Computed values

| crystal | space group | case | experiment | method | average volume per atom [Å³/atom] |
|---|---|---|---|---|---|
| InSn | P-6m2 | - | - | DFT-LDA | 25.4 |
| Hf1 Se6 Ti1 Zr1 | Cm | - | - | rev-vdW-DF2 | 23.8 |
| chalcopyrite AgGaS2 | I-42d | - | volume 21.15 Å³/atom (diffraction) | vdW-DF2 | 24.3 |
| Cr4 Ta1 W4 | I4/mmm | at 9 GPa | - | r2SCAN meta-GGA | 13.8 |
| rutile SnO2 | P42/mnm | -0.8% uniaxial strain along [110] | unstrained SnO2 (P42/mnm): volume 11.91 Å³/atom (diffraction) | rVV10 | 12.7 |
| Ga2Al4N3As3 | Cm | -2% uniaxial strain along [010] | - | PET-OMat-S (machine-learned potential) | 16.3 |
| MoW3SSe7 | P3m1 | - | - | rev-vdW-DF2 | 20.2 |
| C3 Nb4 Ti1 | P6$_3$/mmc | at 4 GPa | - | r2SCAN meta-GGA | 13.1 |
| altaite (lead monotelluride) | - | - | volume 33.60 Å³/atom (diffraction) | PET-MAD-S 1.6 (machine-learned potential) | 35.1 |
| B2 Ga1 Lu1 O6 | R-3 | -3% biaxial strain in the (0001) plane | - | GGA-PBEsol | 9.6 |
| Ag1 Cu2 P1 Te4 | I-42m | - | - | WC | 27.1 |
| FeCo2Ga | Fm-3m | at 1.5 GPa | FeCo2Ga (Fm-3m) at ambient pressure: volume 11.80 Å³/atom (diffraction) | SevenNet-0 (machine-learned potential) | 11.6 |